According to DFT-r2SCAN, L12 ThIn3 has a bulk modulus of 72 GPa.
At the DFT-r2SCAN level, orthorhombic Gd3AlO6 (Cmc21, No. 36) shows a bulk modulus of 147 GPa.
At the DFT-HSE06 level, monoclinic AgGa(SeO4)2 (C2/m, No. 12) shows an electronic permittivity of 2.92, a lowest optical vibration at Γ of 26 cm⁻¹ and a highest vibration at Γ, with the longitudinal shift of 996 cm⁻¹.
At the DFT-r2SCAN level, half-Heusler MgCuBi shows a bulk modulus of 64 GPa.
At the DFT-r2SCAN level, tetragonal Co5Si2B (I4/mcm, No. 140) shows a magnetic moment of 0.65 μB/atom.
At the DFT-r2SCAN level, rhombohedral TiNb3O6 (R-3, No. 148) shows a lattice thermal conductivity in r2SCAN at 300 K in the best direction of 13.00 W/(m K).
According to G0W0@r²SCAN (with r²SCAN's spin-orbit coupling added), orthorhombic RbTiTaO5 (Pnma, No. 62) has a calculated least direct gap by G0W0 with spin-orbit coupling of 5.51 eV and a calculated excess of the least direct gap over the band gap by G0W0 with spin-orbit coupling of 0.15 eV.
According to anisotropic Eliashberg theory in r²SCAN, TiCu3Zn (Cmcm) has a superconducting temperature by anisotropic Eliashberg theory in r2SCAN of 0.0 K.
According to Meep, on r²SCAN+rVV10, orthorhombic Tm4Bi3Te (Cmmm, No. 65) has a wire-grid extinction ratio at 193 nm of 20.2 dB and a wire-grid transmittance at 193 nm of 30 %.
At the DFT-r2SCAN level, cubic La4S3 (I-43d, No. 220) shows a volume of 24.6 Å³/atom.
In the lab, V3Te4 (C2/m) shows a volume of 22.29 Å³/atom (diffraction). At the r²SCAN+rVV10 level, monoclinic V3Te4 (C2/m, No. 12) shows a volume of 23.9 Å³/atom.
At the DFT-r2SCAN level, cubic PdAs3 (Im-3, No. 204) shows a shear modulus of 39 GPa and a Young's modulus of 103 GPa.